DFT results

* Ba2AlTaO6 (barium aluminum tantalate) (space group Fm-3m): DFT-PBEsol static dielectric constant 22.9
* Ge1 O4 Ti1 (space group Cmmm): DFT-PBEsol (remark: doubtful) static dielectric constant 65.2
* AlBN2 (space group P3m1), at 4 GPa: DFT-PBEsol static dielectric constant 10.1
* ordered In0.5Sc0.5N (space group P-4m2), +1% biaxial strain parallel to (001), zero out-of-plane strain: DFT-PBEsol static dielectric constant 12.6
* SrSnO3 (strontium stannate) (space group I4/mcm), constrained to the SrTiO3 lattice: DFT-PBE static dielectric constant 15.6 [expt.: unstrained SrSnO3 (perovskite, Pnma): static permittivity 18 (ceramic, 293 K, at 1 MHz)]
* hexagonal delafossite YCuO2: DFT-r2SCAN static dielectric constant 10.3
* ordered Ge0.5Si0.5S2 (space group I-4): DFT-PBE static dielectric constant 8.2
* Cs1 Cu3 S2 (space group P-3m1), uniaxial strain ∥ [1-100]: -4.5%, transverse dimensions constant: DFT-PBE static dielectric constant 7.0
* 1T-hafnium disulfide, -2.4% isotropic strain within the (0001) plane: PBE+D3(BJ) static dielectric constant 32.0 [expt.: unstrained HfS2 (CdI2 type, P-3m1): static permittivity 20.5 (in the basal plane, 298 K, from oscillator fit to reflectance, infrared reflectance)]
* antifluorite Rb2S (space group Fm-3m): DFT-PBEsol static dielectric constant 6.3
* CaZn2P2 (space group P-3m1), -2% uniaxial strain along [0001]: DFT-PBEsol (remark: doubtful) static dielectric constant 18.6
* AlCl3 (aluminum chloride) (space group C2/m): PBE+D3(BJ) static dielectric constant 5.6
* zinc-blende boron phosphide (space group F-43m): DFT (LDA) static dielectric constant 9.3 [expt.: static permittivity 11]
* Au1 Rb1 Se1 (space group Cmcm), +2.4% isotropic strain within the (100) plane: DFT-PBEsol static dielectric constant 10.3
* Ga2O3 (gallium oxide) (space group R3m): DFT-PBEsol static dielectric constant 20.6 [expt.: Ga2O3 (β, C2/m): static permittivity 9.57]
* rock-salt cesium bromide (space group Fm-3m): DFT (LDA) static dielectric constant 5.2 [expt.: CsBr (Pm-3m): static permittivity 6.51 (298 K, at 1 MHz)]
* perovskite potassium magnesium fluoride: DFT-PBEsol static dielectric constant 7.0 [expt.: static permittivity 5.98]
* In1 K1 Te2 (space group I4/mcm): DFT-PBEsol (remark: doubtful) static dielectric constant 12.2
* ordered Mg0.5Zn0.5O (space group Pmmn), -2% isotropic strain within the (010) plane: DFT-PBEsol static dielectric constant 16.3
* ordered K0.5Na0.5F (space group R-3m), sheared by +2.25% between the [11-20] and [0001] axes: DFT-PBEsol static dielectric constant 6.0
* zinc-blende CdS (space group F-43m), +0.75% biaxial strain in the (111) plane: DFT-PBEsol (remark: doubtful) static dielectric constant 10.1 [expt.: unstrained CdS (hexagonal, P63mc): static permittivity 8.9 (single crystal)]
* α-quartz silica, +1.6% isotropic strain within the (0001) plane: DFT-PBE static dielectric constant 4.5 [expt.: unstrained SiO2 (quartz, P3121): static permittivity 4.5 (at 1.8 GHz)]
* Mg1 Na1 Sb1 (space group P4/nmm), -1.2% isotropic strain within the (001) plane: DFT-PBE (remark: doubtful) static dielectric constant 17.3
* Be3CdS3Se (space group R3m), on the lattice of Be3ZnS3Se: DFT-PBEsol static dielectric constant 9.2
* H4 K2 Mg1 (space group I4/mmm), +2.4% isotropic strain within the (001) plane: DFT-PBEsol static dielectric constant 8.5
* ordered In0.5Al0.5N (space group P3m1), -2% isotropic strain within the (11-20) plane: DFT-PBEsol (remark: doubtful) static dielectric constant 10.5
* BeO (space group P42/mnm), +1% biaxial strain in the (001) plane: DFT-r2SCAN static dielectric constant 6.9 [expt.: unstrained BeO (P63mc): static permittivity 6.5 (298 K)]
* ordered Cd0.5Zn0.5Te (space group P-4m2), uniaxial strain ε = -1.6% along [001]: DFT-PBE (remark: doubtful) static dielectric constant 12.9
* ordered ZnS0.5Se0.5 (space group P3m1), +3% biaxial strain parallel to (0001), zero out-of-plane strain: DFT-PBEsol static dielectric constant 10.4
* CsRbI2 (space group P4/mmm): DFT-PBEsol static dielectric constant 8.6
* Ag2 In1 O4 Sc1 (space group P-3m1): DFT-PBEsol static dielectric constant 11.3
* CdCl2 (cadmium chloride) (space group R-3m): PBE+D3(BJ) static dielectric constant 7.0